* NbTiLaBaO₆ in P4̄3m: DFT-r2SCAN bulk modulus 181 GPa
* germanium monoselenide (GeSe) in Pmn2₁: DFT-HSE06 theoretical smallest direct gap 0.85 eV, theoretical band gap with SOC 0.75 eV [experimental value: GeSe (Pnma): smallest direct gap 1.15 eV (single crystal, room-temperature absorption), band gap 1.0 eV (single crystal, optical absorption)]
* Fe6Be7 in R-3m: DFT-r2SCAN bulk modulus 144 GPa
* cobalt monohydride (CoH) in Fm3̄m, (311) surface plane: DFT-r2SCAN surface energy σ 1.7 J/m²
* Mn₃Li in Fm3̄m: DFT-r2SCAN largest local moment 3.90 μB, spontaneous magnetization 0.80 T, abs(P(EF)) 91 %, FM stabilisation energy against the most favourable competing order -307 meV per magnetic atom
* Mn₃Ti₃O in Fd3̄m: DFT-r2SCAN shear modulus 107 GPa, Young's modulus 252 GPa
* Pd₃VS in Cc: DFT-r2SCAN ρ 8.98 g/cm3, signed distance to the hull of all other phases (positive above) 240 meV per atom, cohesive energy per atom 4.28 eV per atom, Fermi-level density of states 0.45 per eV per atom
* V₃LaO₆ in P6₃: r²SCAN+U ρ 5.48 g/cm3, signed distance to the hull of all other phases (positive above) 80 meV per atom
* FeThC₂ in Cc: DFT-r2SCAN theoretical energy gap 0.2 eV
* SnBaS₃ in Pnma: r²SCAN+rVV10 theoretical energy gap 1.1 eV
* SnTl₄S₄(001) slab in C2/m: r²SCAN+rVV10 valence band maximum below the vacuum level 4.5 eV
* TiRbF₄ in P4/nmm: DFT-r2SCAN volume per atom 16 Å³ per atom